Calculated properties

Compound	Symmetry	Case	Theory	Remark	Result	experiment
Ti5Al2C3	R-3m	-	SevenNet-l3i5 (machine-learned potential)	-	atomic volume 13.3 Å³ per atom	-
intermetallic PtNi3	Cmmm, orthorhombic	-	EAM (force field)	-	atomic volume 11.5 Å³ per atom	-
L21-AlNi2Ti	-	-	PBE	-	average DOS within approximately ±0.2 eV of the Fermi level 0.880 states/eV per atom; avg. Fermi velocity v_F 3.024 10⁵ m/s	-
TiSSe	P3m1, trigonal	-	PBE+D3(BJ)	-	atomic volume 19.4 Å³ per atom	-
rock-salt zirconium carbide	-	-	LDA	-	atomic volume 12.5 Å³ per atom	volume 12.98 Å³/atom (298 K, diffraction)
Ge2Ti2Te5	P-3m1, trigonal	+2% uniaxial strain parallel to [11-20]	LDA	-	average DOS within approximately ±0.2 eV of the Fermi level 0.765 states/eV per atom	-
Pb4SSe3	I4/mmm, tetragonal	-	r2SCAN	-	conduction-band effective mass 0.17 m₀	-
intermetallic PtIn2	Fm-3m, cubic	-	MS2	-	formation energy per atom -0.51 eV/atom	-
Hg5S2Se2Te	Imm2, orthorhombic	-	LDA	-	atomic volume 28.2 Å³ per atom	-
Mn2RbAsSe	I-4m2, tetragonal	-	MACE-MPA-0 (machine-learned potential)	not the ground state	elastic stiffness constant C11 53.51 GPa; elastic stiffness constant C12 27.85 GPa; elastic stiffness constant C13 10.32 GPa; elastic stiffness constant C33 34.20 GPa; elastic stiffness constant C44 -36.46 GPa	-
La2YLuO6 (lanthanum yttrium lutetium oxide)	P3m1, trigonal	-	revTPSS	-	conduction-band effective mass 1.50 m₀	-
intermetallic Pt2CuAl	P4/mmm, tetragonal	+3.6% uniaxial strain parallel to [001]	EAM (force field)	doubtful: it relaxed to a cell whose proportions differ from the given one's by over 8%	energy relative to the unstrained structure 6.786 meV per atom; stress along the uniaxial loading direction (positive for tension) 4.429 GPa	-
antimony triselenide (Sb2Se3)	-	nanosheet	PW91	-	conduction band minimum below the vacuum level 4.34 eV	-
YScInN3 (yttrium scandium indium nitride)	I4mm, tetragonal	-	PBE	-	B_0 162 GPa	-
In5AlP6 (indium aluminum phosphide)	P-4m2, tetragonal	-	GFN1-xTB (tight binding)	-	elastic stiffness constant C44 34.70 GPa; Poisson's ratio (Voigt–Reuss–Hill average) 0.329; empirical Vickers hardness estimate 4.033 GPa; polycrystalline longitudinal elastic wave velocity v_l 4.960 km/s; aggregate shear-wave velocity V_S 2.505 km/s; Debye temperature from elastic constants 283.8 K	-
Li2TaNbO6 (lithium tantalum niobium oxide)	R-3, rhombohedral	(0001) biaxial strain, ε_∥ = +2.4%, ε_⊥ = 0	PBEsol	-	hole conductivity effective mass (directional harmonic mean) 2.019 m₀; energy relative to the unstrained structure 10.66 meV per atom; mean biaxial stress (tension positive) 6.814 GPa	-
Ni15Al4Ge (nickel aluminum germanide)	P4/mmm, tetragonal	[110]–[001] shear strain: +0.75%	PBEsol	doubtful	average DOS within approximately ±0.4 eV of the Fermi level 0.813 states/eV per atom; spin polarization ratio near the Fermi energy -24.14 %	-
InGa4Al3N8 (indium gallium aluminum nitride)	Cm, monoclinic	+1% uniaxial strain parallel to [001]	PBE	-	distance from aluminum to the furthest atom in its first coordination sphere 1.950 Å; average lateral strain -0.239 %	-
LaCuSbCl	R3m	-	revPBE	-	atomic volume 39.8 Å³ per atom	-
cubic indium phosphide	F-43m, cubic	+1% biaxial strain parallel to (001)	PBE	-	calculated E_g^dir 0.308 eV	unstrained InP (F-43m): band gap 1.35 eV (300 K)
intermetallic Ti3Mo2Cu5	P3m1, trigonal	P = 10 GPa	r2SCAN	-	atomic volume 13.3 Å³ per atom	-
HgGa2S4	Ama2	+1.2% biaxial strain in the (001) plane	PET-OMAD-S (machine-learned potential)	-	energy relative to the unstrained structure 0.786 meV per atom; mean biaxial stress (tension positive) 0.473 GPa	-
CdCl2-type nickel(II) chloride	R-3m, rhombohedral	+2% biaxial strain parallel to (0001)	rev-vdW-DF2	-	maximum local spin moment 1.429 Bohr magnetons; energy relative to the unstrained structure 4.941 meV per atom; mean biaxial stress (tension positive) 2.263 GPa	unstrained NiCl2 (R-3m): ordered moment 2.11 μB (for Ni)
TiSiC2	P3m1, trigonal	-2% uniaxial strain parallel to [0001]	PBE	-	atomic volume 11.7 Å³ per atom	-
LiAuO (lithium gold oxide)	I4/mmm, tetragonal	-	r²SCAN+D3(BJ)-ATM	-	B_0 82 GPa	-
Pt2VS3Se3	P3m1, trigonal	-	rev-vdW-DF2	-	formation energy per atom -0.51 eV/atom	-
Hf2ZrTiO8	I-4	+1.2% biaxial strain in the (100) plane	r²SCAN+D3(BJ)	doubtful	conduction-band effective mass 2.66 m₀	-
Cs2CdPbBr6 (cesium cadmium lead bromide)	P4/mmm, tetragonal	-	LDA	-	calculated E_g^dir 1.858 eV	-
211 MAX phase AlTi2C	-	-	PW91	-	average DOS within approximately ±0.2 eV of the Fermi level 0.338 states/eV per atom	-
vacancy-ordered double perovskite cesium hexaiodostannate	-	-2% uniaxial strain parallel to [001]	r2SCAN	-	ρ 4.609 g cm⁻³; average nearest-neighbor distance ⟨d_NN⟩ 3.167 Å; smallest first-neighbour distance of iodine 2.876 Å; distance from iodine to the furthest atom in its first coordination sphere 2.888 Å; average lateral strain 0.784 %	-
Mg4WSiO8	P3m1	-	PBEsol	-	formation energy per atom -2.41 eV/atom	-
NaLaSn2O6	I-42m	-	SevenNet-0 (machine-learned potential)	-	wavenumber of the lowest-lying optical phonon at the Brillouin zone centre (negative if imaginary) -142.3 1/cm	-